First-principles data

Crystal & Symmetry & Functional & Volume [Å³/atom] & observed \\
\hline
ScSi2 & P6/mmm & DFT-r2SCAN & 16.9 & volume = 14.97 Å³/atom (diffraction) \\
Ca2HfZrP4 & P2/m & vdW-DF2 & 22.3 & - \\